Crystal  Space group  Case  Method  Remark  Calculated lowest direct bandgap [eV]  experiment
wurtzite AlN  -  +0.75% biaxial strain in the (0001) plane  HSE03  -  5.130  unstrained AlN (2H, P63mc): band gap 6.2 eV (300 K)
ordered Ge0.5Sn0.5O2  P21  -  HSE06@PBE  -  4.044  -
cubic perovskite O3PbSn  -  +1% uniaxial strain along [001]  rSCAN  -  3.242  unstrained O3PbSn (Fd-3m): band gap 2.8 eV (powder, UV-vis diffuse reflectance)
cubic perovskite O3SrTi  -  +0.75% biaxial strain in the (111) plane  PBE0  -  4.342  unstrained O3SrTi (cubic perovskite, Pm-3m): smallest direct gap 3.75 eV
AlB3N4  C2/m  -  LAK  -  3.706  -
Mo2S3Se  Pm  -  PBE+D3(BJ)  -  1.148  -
ordered MgS0.6Se0.4  R3m  -  B3LYP  -  4.260  -
GaIn2SSe2  -  atomically thin sheet, +1.5% uniaxial strain along a shortest lattice vector, other dimensions held  HSE06@PBE  -  2.385  -
ILi  P63mc  +2.4% biaxial strain in the (0001) plane, other dimensions held  HSE06@PBE  -  5.085  ILi (P63mc): optical gap 6.12 eV (film, exciton spectrum)
InN4SbSr2  C2/m  +1.5% biaxial strain in the (001) plane  PBE0@PBE  -  2.187  -
M'-O4TaY  -  -  r2SCAN  -  4.905  O4TaY (C2/c): optical gap 5.0 eV (single crystal, absorption edge from Tauc plots of polarized transmittance)
AgNCO  R3m  -  GLLB-SC  -  3.736  -
Cu2O2Pb  C2/c  -0.75% biaxial strain in the (010) plane  HSE06  -  1.792  unstrained Cu2O2Pb (C2/c): band gap 1.7 eV (powder, optical measurement)
ZrTiO4  I-4m2  -  SCAN  -  2.898  ZrTiO4 (alloy, Pbcn): band gap 3.65 eV (diffuse reflectance at room temperature)
CdGeO6SiZn  R3  +3% uniaxial strain along [0001]  HSE06@PBE  -  4.217  -
MgS2Se2Zn3  Pm  +3.6% shear strain between [001] and [100]  r2SCAN  -  2.156  -
rhombohedral BaTiO3  R3m  -  GW (G0W0@PBE)  -  4.747  BaTiO3 (tetragonal, P4mm): smallest direct gap 3.13 eV (single crystal, 298 K, from k^2 extrapolation, optical absorption edge)
CaO4S  F-43m  +2% uniaxial strain along [111], other dimensions held  HSE06  -  6.495  -
t-HfO2  -  -  GW (G0W0@LDA)  -  6.591  HfO2 (monoclinic, P21/c): smallest direct gap 5.61 eV (powder, 300 K, diffuse reflectance)
Ca2SSe  P-6m2  -  HSE06@PBE  -  3.641  -
WSe2  -  sheet, on the lattice of WS2  r2SCAN  -  2.238  -
Bi4PbTe7  P-3m1  -  rev-vdW-DF2  -  0.342  band gap 0.2 eV
phase III KNO3  -  +2% uniaxial strain along [1-100]  PBE  -  2.977  -
Sb2SeTe2  -  atomically thin sheet, -1% biaxial strain in its plane  HSE06@PBE  doubtful  1.325  -
AgAlSSe  R3m  -  r2SCAN  doubtful: the gap is so narrow that the bands may be crossed or inverted  0.129  -
Al4SbAs3  P3m1  -  PBE0  -  2.072  -
PtS2Se2Zr  P3m1  -  HSE06@PBE  -  1.813  -
BaHfO6SrTi  F-43m  -  r2SCAN  -  2.933  -
wurtzite GaN  P63mc  +1.5% biaxial strain in the (11-20) plane  PBE  -  1.487  unstrained GaN (P63mc): band gap 3.3 eV (0 K, direct)
MgPbS2  P-4m2  on the lattice of MgHgS2  TPSS  -  1.943  -
CdO6Sn5  Cm  -1.5% uniaxial strain along [100]  LDA  -  1.050  -
MoSSe  P-3m1  -  HSEsol  -  2.107  -